Calculated properties

DFT (r2SCAN) predicts that the (010) surface of Ti₂CN (C2/m) (6.0 Å film) has a theoretical band gap of 0.00 eV.
HSE06@PBE predicts that Al₂InAs₂Sb (Imm2) has a theoretical band gap of 1.21 eV.
HSE06@PBE gives Ga₃Al₅P₇Sb (Cm) a theoretical band gap of 1.14 eV.
DFT-PBE gives a thin (110)-oriented layer of GaLi₂PTe (about 10 Å thick (on the ordered crystal's own axes), with Na for the outermost Li) a theoretical band gap of 0.00 eV.
PBE+D3(BJ) predicts that a sheet of Tl2O (R-3m) (1 layer) has a theoretical band gap of 0.96 eV.
HSE06@PBE predicts that otavite (CdCO₃) (R3̄c) has a theoretical band gap of 4.66 eV.
DFT-PBEsol gives the (001) surface of tetragonal WPbO₄ (8.9 Å film) a theoretical band gap of 2.96 eV. When bulk WPbO4 (I41/a) is measured, the optical gap is 4.3 eV (exciton peak from polarized reflectivity).
DFT (r2SCAN) gives the (112̄0) surface of ordered GaP₀.₈As₀.₂ (R3m) (5.9 Å film) a theoretical band gap of 0.69 eV. As measured, bulk GaP0.8As0.2 (alloy, F-43m) has a band gap of 2.06 eV (polycrystal, indirect, photovoltaic and luminescence).
HSE06@PBE gives SnSiC2 (R3m) a theoretical band gap of 1.75 eV.
LAK predicts that W₂TiHfO₈ (P1) has a theoretical band gap of 0.00 eV.
PBE+rVV10L predicts that an ultrathin sheet of Fe₂PBr (P4mm) (1 layer) has a theoretical band gap of 0.00 eV.
PBE0@PBE gives the (010) surface of ordered Sn₀.₅Si₀.₅O₂ (Cmmm) (6.4 Å film) a theoretical band gap of 4.22 eV.